First-principles data

Formula & Symmetry & System & Functional & Remark & Volume [Å³ per atom] & lab value \\
\hline
TiAl$_2$N$_3$ & Cmcm & - & GGA-PBEsol & - & 10.3 & - \\
Li$_3$NbS$_4$ & P$\bar{4}$3m & - & r²SCAN & - & 27.9 & - \\
vanadium(II) fluoride & P4$_2$/mnm & - & PET-OMat-S (machine-learned potential) & - & 13.2 & volume 12.44 Å³/atom (diffraction) \\
Sb$_2$SeTe$_2$ & R3m & +0.8% isotropic strain within the (0001) plane & PBE+D3(BJ) & - & 29.7 & unstrained Sb2SeTe2 (R-3m): volume 30.32 Å³/atom (302 K, diffraction) \\
ZrTaC$_2$ & Fd$\bar{3}$m & - & GGA-PBEsol & - & 11.7 & - \\
Mg2ZnO3 & P-3m1 & +1% biaxial strain in the (0001) plane & PBE+D3(BJ) & - & 9.7 & - \\
SnGeSi$_2$O$_8$ & Cmmm & external pressure of 10 GPa & GGA-PBEsol & - & 8.9 & - \\
MgHgSe2 & R3m & -1.6% biaxial strain in the (0001) plane & GGA-PBE & - & 28.3 & - \\
Ag$_2$Zn & I4/mmm & - & LDA & - & 15.1 & - \\
HfNiSi$_2$ & Pmn2$_1$ & - & AM05 & - & 13.7 & - \\
TlCuTiN$_2$ & P$\bar{4}$m2 & - & PET-MAD-S 1.6 (machine-learned potential) & - & 16.5 & - \\
Ti3Zr3C4 & P3m1 & - & LDA & - & 13.4 & - \\
PdCd$_3$ & Pm$\bar{3}$m & uniaxially strained by -3% along [001] & PW91 & - & 19.3 & - \\
W2TiGeSi5 & I4mm & +3% biaxial strain in the (001) plane & PET-MAD-S 1.6 (machine-learned potential) & - & 14.4 & - \\
Al$_3$P$_3$N$_8$ & R$\bar{3}$m & - & GGA-PBE & - & 8.5 & - \\
CuAu-ordered InGaP2 & P-4m2 & - & GFN1-xTB (tight binding) & - & 24.1 & - \\
Nb3Ta3PtAl & R3 & +2.25% biaxial strain in the (0001) plane & PET-OMAD-S (machine-learned potential) & - & 17.3 & - \\
MnFe$_2$ & P$\bar{3}$m1 & +1.5% isotropic strain within the (0001) plane & GGA-PBE & - & 11.5 & - \\
Rb2AgSb & Cmcm & -0.8% biaxial strain in the (100) plane & PET-OMat-S (machine-learned potential) & - & 39.1 & - \\
Si4C3Ge & P-43m & - & MACE-MPA-0 (machine-learned potential) & - & 12.8 & - \\
Ga$_4$Al$_2$SbPAs$_4$ & C2 & +2% isotropic strain within the (001) plane & PET-MAD-S 1.6+D3(BJ) (machine-learned potential) & - & 23.5 & - \\
ordered Sn$_{0.125}$Si$_{0.875}$C & R3m & - & SevenNet-0+D3(BJ) (machine-learned potential) & - & 11.0 & - \\
InCuGa$_2$O$_4$ & P$\bar{6}$m2 & - & r²SCAN & - & 11.8 & - \\
ordered Mg$_{0.8}$Zn$_{0.2}$O & I4/mmm & - & SevenNet-l3i5 (machine-learned potential) & - & 9.8 & - \\
beta-tin nitride & P6$_3$/m & - & MACE-MPA-0 (machine-learned potential) & - & 17.1 & - \\
TaNbO$_5$ & Pmn2$_1$ & uniaxially strained by +1.5% along [001] & r²SCAN & - & 14.0 & - \\
HfV$_2$IrO$_8$ & C2/m & - & LDA & doubtful & 10.2 & - \\
ordered In$_{0.5}$Ga$_{0.5}$Te & I222 & - & MACE-MPA-0 (machine-learned potential) & - & 31.3 & - \\
matlockite-type SrFCl & - & +2.4% isotropic strain within the (001) plane & PET-MAD-S 1.6 (machine-learned potential) & - & 20.3 & unstrained SrFCl (P4/nmm): volume 19.74 Å³/atom (diffraction) \\
PZO & Pm$\bar{3}$m & external pressure of 5 GPa & rev-vdW-DF2 & - & 14.0 & PbZrO3 (Pbam) at ambient pressure: volume 14.25 Å³/atom (300 K, diffraction) \\
tungsten trisulfide & P4/ncc & - & LDA & - & 22.5 & - \\
SnGe$_3$SeTe$_3$ & Cm & +2% isotropic strain within the (001) plane & GGA-PBE & - & 28.8 & - \\